Formula & Symmetry & Theory & Remark & Highest phonon wavenumber at q = 0 (without LO–TO splitting) [cm-1] & measured \\
\hline
Ta$_{2}$CoSr$_{3}$O$_{9}$ & P-3m1, trigonal & r2SCAN+U & has imaginary modes; without LO-TO splitting & 875 & - \\
MnGeB$_{2}$O$_{6}$ & R-3, rhombohedral & r2SCAN+U & without LO-TO splitting & 1245 & - \\
VO$_{2}$(M1) & P2$_{1}$/c, monoclinic & r2SCAN+U & without LO-TO splitting & 820 & highest zone-centre phonon = 710 cm⁻¹ (low-temperature phase, infrared-active, E perpendicular to a_m, infrared spectroscopy) \\
K2ZnO2 & Ibam & r2SCAN meta-GGA & without LO-TO splitting & 496 & - \\
4H-ZnS & - & r2SCAN meta-GGA & without LO-TO splitting & 340 & ZnS (F-43m): highest zone-centre phonon = 277 cm⁻¹ (Raman scattering at room temperature) \\
B-Ta$_{2}$O$_{5}$ & - & r2SCAN meta-GGA & without LO-TO splitting & 958 & - \\
Zr3AlC2 MAX phase & P63/mmc & r2SCAN meta-GGA & without LO-TO splitting & 597 & - \\
Sc4TiO4Se4 & C2/m & r2SCAN meta-GGA & has imaginary modes; without LO-TO splitting & 617 & - \\
Cu$_{2}$Te$_{2}$O$_{5}$Br$_{2}$ & P-4, tetragonal & r2SCAN meta-GGA & without LO-TO splitting & 751 & - \\
BiGa$_{2}$AlB$_{4}$O$_{12}$ & C2, monoclinic & r2SCAN meta-GGA & without LO-TO splitting & 1335 & - \\
orthorhombic Sr$_{2}$Si & - & r2SCAN meta-GGA & without LO-TO splitting & 235 & - \\
RbNbO$_{5}$AsCl & P4/nmm, tetragonal & r2SCAN meta-GGA & without LO-TO splitting & 988 & - \\
Na$_{2}$(H$_{2}$SeO$_{3}$)(SeO$_{4}$)·H$_{2}$O & Cmc2$_{1}$, orthorhombic & r2SCAN meta-GGA & has imaginary modes; without LO-TO splitting & 3774 & - \\
LiSrTa$_{2}$O$_{7}$H & Ama2, orthorhombic & r2SCAN meta-GGA & has imaginary modes; without LO-TO splitting & 3676 & highest zone-centre phonon = 3495 cm⁻¹ (powder, Raman spectroscopy) \\
Ru$_{2}$PtBa$_{6}$O$_{12}$Cl$_{2}$ & P-3m1, trigonal & r2SCAN meta-GGA & without LO-TO splitting & 773 & - \\
TaLaO$_{4}$ & I4$_{1}$/a, tetragonal & r2SCAN meta-GGA & without LO-TO splitting & 827 & TaLaO4 (P21/c): highest zone-centre phonon = 832 cm⁻¹ (polycrystal, 97.5% dense, infrared reflectivity fit) \\
Ga2AlCrS6 & C2/c & r2SCAN meta-GGA & without LO-TO splitting & 404 & - \\
InYSe$_{3}$ & R3m, rhombohedral & r2SCAN+rVV10 & without LO-TO splitting & 249 & - \\
UGeO$_{4}$ & I4$_{1}$/a, tetragonal & r2SCAN+U & without LO-TO splitting & 770 & - \\
MgCdZn2S4 & I-42m & r2SCAN meta-GGA & without LO-TO splitting & 372 & - \\
ZnBeSe2 & P-4m2 & r2SCAN meta-GGA & without LO-TO splitting & 513 & - \\
HfGeB$_{2}$O$_{6}$ & R-3, rhombohedral & r2SCAN meta-GGA & has imaginary modes; without LO-TO splitting & 1240 & - \\
VTiLa$_{2}$S$_{6}$ & P2$_{1}$/c, monoclinic & r2SCAN meta-GGA & without LO-TO splitting & 352 & - \\
BiZnCa$_{2}$Sb & Cmc2$_{1}$, orthorhombic & r2SCAN+rVV10 & without LO-TO splitting & 245 & - \\
Cu2F5 & C2/c & r2SCAN meta-GGA & without LO-TO splitting & 560 & - \\
triclinic NbS$_{3}$ & - & r2SCAN+rVV10 & without LO-TO splitting & 580 & - \\
Cr$_{5}$CsSe$_{8}$ & C2/m, monoclinic & r2SCAN meta-GGA & without LO-TO splitting & 291 & - \\
C3BiH9 & P-1 & r2SCAN+rVV10 & without LO-TO splitting & 3146 & - \\
SrBr$_{2}$·H$_{2}$O & Pnma, orthorhombic & r2SCAN meta-GGA & without LO-TO splitting & 3689 & - \\
Zr5NiSb3 & P63/mcm & r2SCAN meta-GGA & without LO-TO splitting & 269 & - \\
CaCrO3 & Pnma & r2SCAN+U & without LO-TO splitting & 791 & - \\
As$_{2}$SO$_{6}$ & P2$_{1}$2$_{1}$2, orthorhombic & r2SCAN+rVV10 & without LO-TO splitting & 1297 & - \\